Task: estimate the r²SCAN result for YScIn$_{2}$N$_{4}$ in I-4m2, no. 119.
Answer: cell volume per atom 13 Å³ per atom

Q: What does GGA-PBE give for fcc elemental silver (+1.5% shear, axes [001] and [110])?
A: The ⟨v$_{F}$⟩ is 13.90 10⁵ m/s, the direction-averaged ω$_{p}$ is 8.976 eV, the orientation-averaged ρλ product is 8.717 10⁻¹⁶ Ω m² and the stress in shear is 0.262 GPa.
In the lab, unstrained Ag (Fm-3m) shows a plasma energy of 9.2 eV (Drude plasma energy).

Task: estimate the GGA-PBEsol result for antifluorite lithium selenide (at 3 GPa).
Answer: conduction-band effective mass 0.35 m_e

Task: estimate the GW (G0W0@PBEsol) result for PtS in P42/mmc (-1.5% uniaxial strain along [001]).
Answer: computed minimum direct band gap 1.353 eV
Experimentally, PtS (tetragonal, B17, P42/mmc) has a band gap of 0.64 eV (polycrystal, thermal gap, p-type).

Q: What does GGA-PBEsol give for rock-salt scandium monoselenide?
A: The lattice parameter a is 5.401 Å, the mass density is 5.225 g/cm³, the average nearest-neighbor distance is 2.700 Å and the average distance from Sc to its 6 nearest neighbors is 2.700 Å.
Experimentally, it has a = 5.398 Å (NaCl type, 298 K).

Task: estimate the r²SCAN result for TiAl (titanium aluminide) in P-3m1, no. 164 ((2+2) SL).
Answer: density of states within about 0.4 eV of the Fermi energy 0.726 states/eV per atom, direction-averaged ω$_{p}$ 4.511 eV, in-plane Drude plasma frequency 5.227 eV, bare c-axis plasma frequency ω$_{p}$,c 2.532 eV, orientation-averaged ρλ product 11.15 10⁻¹⁶ Ω m² and ρλ perpendicular to the c-axis 8.409 10⁻¹⁶ Ω m²

Q: What does r²SCAN+D3(BJ) give for GeSSe in P3m1, no. 156?
A: The E$_{form}$ is -0.2 eV atom⁻¹.

Q: What does GGA-PBEsol give for cubic Laves phase ZrZn$_{2}$ (-1% uniaxial strain parallel to [001])?
A: The ρλ product along [001] is 9.943 10⁻¹⁶ Ω m², the strain energy per atom is 0.742 meV per atom and the uniaxial tensile stress (negative in compression) is -1.549 GPa.

Q: What does r²SCAN give for ordered AlAs$_{0.5}$Sb$_{0.5}$ in P-4m2, no. 115?
A: The C13 is 46.93 GPa, the C33 is 99.39 GPa, the C44 is 47.93 GPa, the Poisson's ratio ν$_{H}$ in the Hill approximation is 0.255, the Vickers hardness H$_{V}$ from an empirical formula is 5.710 GPa and the longitudinal sound speed in the polycrystalline material is 5.366 km/s.

Q: What does GGA-PBEsol give for BaS$_{3}$ (barium trisulfide) in P-42$_{1}$m, no. 113?
A: The cell volume per atom is 24 Å³ per atom.
As measured, BaS3 (P21212) has a volume of 24.16 Å³/atom (diffraction).

Task: estimate the r²SCAN result for Al3PAs2 in P3m1 (-1% biaxial strain in the (10-10) plane).
Answer: hole effective mass m$_{h}$* harmonically averaged over directions 0.317 m_e

Task: estimate the LDA result for InAl3Sb4 in R3m.
Answer: cell volume per atom 30 Å³ per atom